When Sc2RuPd (P4/mmm, No. 123) is calculated with SevenNet-0 (machine-learned potential), the formation enthalpy is -0.8 eV per atom.
We ran rVV10 on NbPt2S5Se (P3m1, No. 156) and found that its formation enthalpy is -0.6 eV per atom.
When Mg4IrAuIn2 (P-6m2, No. 187) is calculated with r2SCAN meta-GGA, the formation enthalpy is -0.4 eV per atom.
We ran PET-OMAD-S (machine-learned potential) on Sr4MgAsP7 (Cm, No. 8) and found that its formation enthalpy is -0.8 eV per atom.
We ran MACE-MPA-0 (machine-learned potential) on Ti4NiGaC2 (P-6m2, No. 187) and found that its formation enthalpy is -0.7 eV per atom.
When CuGaAl (I4mm) is calculated with TPSS, the formation enthalpy is -0.1 eV per atom.
We ran SevenNet-l3i5 (machine-learned potential) on Sc6Se3Te2O (C2/m) and found that its formation enthalpy is -1.6 eV per atom.
We ran r²SCAN+SOC on Nb3Si5As (C2, No. 5) and found that its formation enthalpy is -0.5 eV per atom.
We ran r²SCAN+rVV10 on W2V2Ge3Si5 (P4mm) and found that its formation enthalpy is -0.2 eV per atom.
When ScGeSbSe4 (R3m, No. 160) is calculated with DFT-LDA, the formation enthalpy is -0.7 eV per atom.
When Cu6SnWSe7S (R3m, No. 160) is calculated with HSE06 hybrid DFT, the formation enthalpy is -0.4 eV per atom.
We ran DFT-LDA on TiCu (Pmma, No. 51) (remark: doubtful: it includes the strain energy of another functional's geometry) and found that its formation enthalpy is -0.1 eV per atom. Measurements on TiCu (P4/nmm) find a formation enthalpy of -22.2 kJ/mol (powder, calorimetry).
When TaNbMo (Imma) is calculated with DFT (PBEsol), the formation enthalpy is 0.0 eV per atom.
When CsBrF2 (P6_3/mmc, No. 194) is calculated with r²SCAN+D3(BJ), the formation enthalpy is -2.0 eV per atom.
When VWRhPd (Pmmm, No. 47) is calculated with DFT (PBEsol), the formation enthalpy is -0.2 eV per atom.
We ran rMS-RPBEl on Ti2Ag4Ni2B (I4/mmm, No. 139) (remark: doubtful: it includes the strain energy of another functional's geometry) and found that its formation enthalpy is 0.2 eV per atom.